Computed values

- fluorite calcium fluoride, biaxially strained by -1% in the (001) plane: PBEsol lowest optical-branch frequency at the BZ center (negative for an imaginary mode) 263.3 cm⁻¹, average lattice thermal conductivity at 300 K 11.07 W m⁻¹ K⁻¹, in-plane (⊥ c) lattice thermal conductivity at 300 K 11.13 W m⁻¹ K⁻¹, c-axis lattice thermal conductivity at 300 K 10.95 W m⁻¹ K⁻¹, direction-averaged lattice contribution to the thermal conductivity at 300 K with every element isotopically pure 11.14 W m⁻¹ K⁻¹; vs lab value: unstrained CaF2 (Fm-3m): thermal conductivity 9.71 W/(m K) (298 K); unstrained CaF2 (fluorite, Fm-3m): thermal conductivity 9.7 W/(m K) (300 K), thermal conductivity 9.71 W/(m K)
- sudburyite (palladium antimonide) (P6₃/mmc): PET-OMAD-S (machine-learned potential) (remark: without LO-TO splitting) highest phonon wavenumber at q = 0 (without LO–TO splitting) 198 cm⁻¹
- NbVB (P3m1): PBEsol lowest optical-branch frequency at the BZ center (negative for an imaginary mode) 204.2 cm⁻¹
- calcium magnesium nitride (P3̄m1), biaxially strained by -2.4% in the (0001) plane: PBEsol cell volume per atom 12.6 Å3/atom
- NaLi3F4 (Pm-3m): HSE06@PBE calculated E_gap 10.12 eV
- Ag₂Y (I4/mmm): PBE (remark: without LO-TO splitting) highest phonon wavenumber at q = 0 (without LO–TO splitting) 164 cm⁻¹
- rocksalt strontium sulfide, uniaxial strain ε = +2.4% along [111]: GW (G0W0@PBE) calculated minimum direct band gap 4.374 eV; vs lab value: unstrained SrS (NaCl type, Fm-3m): smallest direct gap 4.83 eV (single crystal, 2 K, direct gap at X point)
- AlB2-type YB2 (P6/mmm), +0.75% biaxial strain in the (10-10) plane: PBEsol calculated E_gap 0.00 eV; vs lab value: unstrained YB2 (P6/mmm): band gap 0 eV (metallic, no gap)
- PtIr (P4/mmm): PBEsol K_0 338 GPa; vs lab value: Ir0.5Pt0.5 (fcc solid solution, Fm-3m): bulk modulus 321 GPa (300 K, synchrotron XRD in diamond anvil cell)
- Al₂RuLi (Fm3̄m): PET-OMAD-S (machine-learned potential) G_Hill 56.08 GPa, Hill Young's modulus E_H 145.2 GPa, elastic stiffness c11 150.8 GPa, elastic stiffness c12 101.1 GPa, elastic stiffness c44 95.82 GPa, Hill-averaged Poisson ratio 0.294
- AlScN₂ (P4̄m2): PBEsol unit-cell parameter a 3.254 Å, lattice constant c 4.649 Å, mass density 3.372 g/cc, average nearest-neighbour interatomic distance 1.967 Å, shortest center-to-vertex distance in the Al coordination polyhedron 1.933 Å, longest Al–neighbour distance in the first coordination sphere 1.933 Å
- γ-CuTi (P4/nmm): rev-vdW-DF2 N(E) within ~0.2 eV of E_F 0.613 states/eV per atom, avg. Fermi velocity v_F 3.865 10⁵ m/s
- V (Im-3m), +1.5% uniaxial strain along [001], other dimensions held: PBEsol (remark: doubtful) room-temperature resistivity 25.2 μΩ·cm; vs lab value: unstrained V (bcc, Im-3m): resistivity 19.6 μΩ cm (293 K)
- niobium iron antimonide (F4̄3m): HSE06 calculated minimum direct band gap 2.136 eV
- W5Mo3 (R32): PBE N(E) within ~0.2 eV of E_F 0.466 states/eV per atom
- hexagonal lanthanum oxysulfide (P3̄m1), biaxially strained by +1.6% in the (0001) plane: r2SCAN cell volume per atom 20.2 Å3/atom; vs lab value: unstrained La2O2S (P-3m1): volume 19.70 Å³/atom (diffraction)